Within r2SCAN meta-GGA, CaB2O4 (calcium metaborate) (P6/mcc) (remark: without LO-TO splitting) is found to have a highest Γ-point phonon frequency of 1523 1/cm.
Measurements on Gd2Hf2O7 (Fd-3m) find a highest zone-centre phonon of 767 cm⁻¹ (powder, Raman). Within r2SCAN meta-GGA, Gd2Hf2O7 (gadolinium hafnate) (Fd-3m) (remark: without LO-TO splitting) is found to have a highest Γ-point phonon frequency of 790 1/cm.
NdAsSe (Amm2) was studied in r2SCAN+rVV10 (remark: without LO-TO splitting), where its highest Γ-point phonon frequency equals 220 1/cm.
Within r2SCAN meta-GGA, AlLaN2 (I-42d) (remark: without LO-TO splitting) is found to have a highest Γ-point phonon frequency of 694 1/cm.
TiZnCuCsSe4 (Pc) was studied in HSEsol (remark: without LO-TO splitting), where its highest Γ-point phonon frequency equals 366 1/cm.
Experimentally, Fe2SiO4 (Pnma) has a highest zone-centre phonon of 947 cm⁻¹ (293 K, polarized Raman spectroscopy). Within r2SCAN+U, gamma-Fe2SiO4 (Fd-3m) (remark: without LO-TO splitting) is found to have a highest Γ-point phonon frequency of 838 1/cm.
NaTaO3 (R3c) was studied in r2SCAN meta-GGA (remark: without LO-TO splitting), where its highest Γ-point phonon frequency equals 954 1/cm.
Within B3LYP, LiAl(CN2)2 (Pbcn) (remark: without LO-TO splitting) is found to have a highest Γ-point phonon frequency of 2318 1/cm.
Within PBE0, CsTaO3 (cesium metatantalate) (Pbcm) (remark: without LO-TO splitting) is found to have a highest Γ-point phonon frequency of 960 1/cm.
KAgTa2N4 (P-3m1) was studied in HSE06 hybrid DFT (remark: without LO-TO splitting), where its highest Γ-point phonon frequency equals 739 1/cm.
TaInO3F2 (Pmma) was studied in HSE06 hybrid DFT (remark: without LO-TO splitting), where its highest Γ-point phonon frequency equals 952 1/cm.
Within r2SCAN meta-GGA, Li2TiS3 (R-3) (remark: without LO-TO splitting) is found to have a highest Γ-point phonon frequency of 433 1/cm.
Measurements on ZnO (P63mc) find a highest zone-centre phonon of 552 cm⁻¹ (the silent B1 mode, at 10 K, by inelastic neutron scattering, on a single crystal). Within r2SCAN meta-GGA, wurtzite zinc monoxide (P63mc) (remark: without LO-TO splitting) is found to have a highest Γ-point phonon frequency of 544 1/cm.
MoTiZnO6 (Pbcn) was studied in r2SCANh (remark: without LO-TO splitting), where its highest Γ-point phonon frequency equals 914 1/cm.
Within PBE0, Ti3ZrCa4Si4O20 (P-1) (remark: without LO-TO splitting) is found to have a highest Γ-point phonon frequency of 1016 1/cm.
In3Tl3Se2S4 (C2/m) was studied in r2SCAN meta-GGA (remark: without LO-TO splitting), where its highest Γ-point phonon frequency equals 268 1/cm.